DFT results

r2SCAN predicts that C14 MgIr2 has an interband ε_2 at 0.5 eV of 36, an interband ε_2 at 0.75 eV of 22, an interband ε_2 at 1 eV of 36, an interband ε_2 at 1.25 eV of 44, an interband ε_2 at 1.5 eV of 43 and an interband ε_2 at 2 eV of 32. r2SCAN predicts that Tl2Ca4O6(CO3) [Imm2] has a main component V_zz of the EFG tensor at Tl of -39.6 ×10²¹ V/m², a thallium electric field gradient (EFG) asymmetry parameter of 0.12, a main component V_zz of the EFG tensor at C of 3.71 ×10²¹ V/m² and a carbon electric field gradient (EFG) asymmetry parameter of 0.07. r2SCAN gives OsGa3 [P42/mnm] an E_f of -0.29 eV atom⁻¹. In the lab, it shows a formation enthalpy of -110 kJ/mol (298 K, direct synthesis calorimetry). r2SCAN gives Pd2Sn [P63/mmc] an interband ε_2 at 0.5 eV of 21, an interband ε_2 at 0.75 eV of 8.2, an interband ε_2 at 1 eV of 6.8, an interband ε_2 at 1.25 eV of 11, an interband ε_2 at 1.5 eV of 19 and an interband ε_2 at 2 eV of 11. r2SCAN+rVV10 gives Ba2SrAl2P4 [C2/m] a ⟨q_Bader⟩(Ba) of 1.35 e, a ⟨q_Bader⟩(Sr) of 1.41 e, a ⟨q_Bader⟩(Al) of 2.09 e and a ⟨q_Bader⟩(P) of -2.07 e. r2SCAN+rVV10 gives EuCuCmTe3 [Cmcm] a main component V_zz of the EFG tensor at Eu of -6.18 ×10²¹ V/m², a europium electric field gradient (EFG) asymmetry parameter of 0.26, an absolute value of the nuclear quadrupole coupling constant of europium of 135 MHz, a highest Eu NQR frequency of 39.9 MHz, a main component V_zz of the EFG tensor at Cu of -0.71 ×10²¹ V/m² and a copper electric field gradient (EFG) asymmetry parameter of 1. r2SCAN gives Na2CrPN4 [I-4] a P–N nearest-neighbor distance of 1.64 Å, a Cr–N nearest-neighbor distance of 1.78 Å and a Na–N nearest-neighbor distance of 2.43 Å. r2SCAN predicts that RhIrZn4Si2 [P-6m2] has a Si 3p orbital occupancy per atom of 3.3 and a band center ε_3p − E_F of occupied Si states of -4.26 eV.